1. rhombohedral Ag1 In1 O3 Zn1 in R3m, rhombohedral: r²SCAN atomic volume 13.8 Å3/atom
2. tetragonal Eu1 La2 O2 in I4/mmm, tetragonal: r²SCAN atomic volume 30.8 Å3/atom
3. monoclinic Ge2 Se1 Te1 in C2/m, monoclinic: r2SCAN+rVV10 atomic volume 26.2 Å3/atom
4. rhombohedral Ba16 O17 in R-3m, rhombohedral, NSP calculation: r²SCAN atomic volume 21.1 Å3/atom
5. double perovskite Ca2CoTaO6: r²SCAN atomic volume 11.0 Å3/atom
6. rhombohedral As7 Hg7 Mo1 P6 in R3, rhombohedral: r²SCAN atomic volume 25.9 Å3/atom
7. NaBiNiWO6 in P21: HSE atomic volume 11.8 Å3/atom
8. orthorhombic N19 Ti16 in Fmmm, orthorhombic: r²SCAN atomic volume 10.8 Å3/atom
9. orthorhombic O2 Si1 in P212121, orthorhombic: r²SCAN atomic volume 15.0 Å3/atom [experiment: O2 Si1 (P3221): volume 12.56 Å³/atom (diffraction)]
10. scheelite-type DyVO4: r²SCAN atomic volume 11.7 Å3/atom [experiment: DyVO4 (I41/amd): volume 13.34 Å³/atom (diffraction)]
11. trigonal K1 O12 Pb3 Sn1 V3 in P-3, trigonal: r²SCAN atomic volume 16.6 Å3/atom
12. SrCu2SiSe4 in I222: r2SCANh atomic volume 23.6 Å3/atom
13. Zr4MoGe3 in I4/mcm: r²SCAN atomic volume 18.5 Å3/atom
14. orthorhombic Ni7 Pt4 Te1 in Immm, orthorhombic: r²SCAN atomic volume 14.2 Å3/atom
15. Mn2TaAl in Fm-3m: r²SCAN atomic volume 14.5 Å3/atom
16. monoclinic Br2 H4 O4 Pb12 S15 Sr6 in C2/m, monoclinic: vdW-DF3-opt2 atomic volume 24.2 Å3/atom